First-principles data

Calculations on Pb3Te4 (C2/m, #12) with HSE06 yield a lowest zone-center optical phonon frequency (negative if imaginary) of 21.93 1/cm.

With rMS-RPBEl, we obtain for Co2Mg3 (P-3m1) (on the lattice of Co2In3) a net spin moment of 0.57 Bohr magnetons per atom.

Calculations on Ti4InN2S (P-6m2, #187) with vdW-DF-cx yield a cell volume per atom of 13.0 A^3/atom.

With r²SCAN, we obtain for RuNiCu (Imm2, #44) a DOS near EF (about ±0.2 eV) of 1.391 states/eV per atom and an avg. Fermi velocity vF of 2.130 10⁵ m/s.

Calculations on Nb4Pd3 (P6/mmm, #191) with PET-MAD-S 1.6 (machine-learned potential) yield a heat of formation of -0.22 eV/atom.

Calculations on ZrHf2Al4 (I4/mmm) with AM05 yield a calculated band-gap energy of 0.00 eV.

Calculations on LaGa2Si2 (P-3m1, #164) with GGA-PBEsol yield a lowest zone-center optical phonon frequency (negative if imaginary) of 85.67 1/cm.

With r2SCAN+SOC, we obtain for Pd3Ni3Ag2AuSn6 (R3) (+2% biaxial strain in the (10-10) plane) a DOS near EF (about ±0.4 eV) of 0.340 states/eV per atom.

Calculations on BaCaMn4Sb4 (Pm, #6) with PET-OMat-S (machine-learned potential) (remark: doubtful: it relaxed to a cell whose proportions differ from the given one's by over 8%) yield a cell volume per atom of 24.6 A^3/atom.

Calculations on Cr2CoB2 (Immm, #71) with mBEEF yield a DOS near EF (about ±0.2 eV) of 0.699 states/eV per atom.

With r²SCAN, we obtain for Ca3Cu2O5 (Immm) (-0.5% biaxial strain in the (010) plane) a cell volume per atom of 12.1 A^3/atom.

Calculations on ordered ZrI2.5Br0.5 (Amm2, #38) with r2SCAN+D3(BJ) yield a G_Hill of 8.21 GPa, a Hill-averaged Young's modulus of 19.99 GPa and a polycrystalline Poisson's ratio ν (Hill average) of 0.218.

With mBEEF, we obtain for HgAl4As4Se (R3m, #160) a calculated band-gap energy of 1.55 eV.

Calculations on TiRh7 (Fm-3m, #225) (+2% biaxial strain in the (110) plane, other dimensions held) with WC (remark: doubtful: the k-mesh, or the interpolation on it, may be too coarse) yield a DOS near EF (about ±0.2 eV) of 0.966 states/eV per atom.

With HSE06, we obtain for PtPd2Au (P4/mmm, #123) an elastic constant C44 of 68.62 GPa.

Calculations on AgF2 (argentic fluoride) (Cmce, #64) (+1% biaxial strain in the (010) plane) with r²SCAN yield a calculated band-gap energy of 0.00 eV. Experiment gives unstrained AgF2 (alpha-AgF2, Pbca) a band gap of 2.2 eV (ceramic, spectroscopic ellipsometry).

With r²SCAN, we obtain for Ta2Mo5 (R-3m, #166) (+1% biaxial strain in the (10-10) plane) a lattice parameter a of 4.487 Å, a length of lattice vector c of 19.62 Å, a calculated density of 12.14 g/cm3, a mean nearest-neighbor separation of 2.714 Å, a minimum first-shell coordination distance d_min of Ta of 2.737 Å and a longest Ta bond length in the first coordination shell of 3.201 Å.

With LDA, we obtain for TiAg6Al (Pmm2, #25) a DOS near EF (about ±0.2 eV) of 0.529 states/eV per atom and a maximum local spin moment of 0.000 μ_B.

Calculations on Ag3PS4 (silver orthothiophosphate) (I-42m, #121) with evGW@r2SCAN yield a calculated lowest direct bandgap of 2.734 eV. Measurements on Ag3PS4 (Pmn21) find a band gap of 2.43 eV (powder, diffuse reflectance).

Calculations on C4H8N12Se6 (P2_1/c, #14) with rVV10 yield a heat of formation of 0.26 eV/atom.

With TPSSh, we obtain for Tl2Al2Se3S (Pm, #6) an energy at which optical absorption first reaches 10 per micrometre of 3.487 eV, a reflectivity R(λ = 589 nm) of 20.63 %, a refractive index at 589 nm of 2.664, an imaginary refractive index (589 nm) of 0.000 and an imaginary refractive index (193 nm) of 1.942.

Calculations on ordered Si0.5Ge0.5C (P3m1, #156) (at 2 GPa) with HSE06 yield a calculated band-gap energy of 2.61 eV.

With HSE06, we obtain for V3PtN (Pm-3m, #221) a heat of formation of -0.87 eV/atom.

With GGA-PBEsol, we obtain for MnCrAl6 (P4/mmm, #123) a heat of formation of -0.17 eV/atom.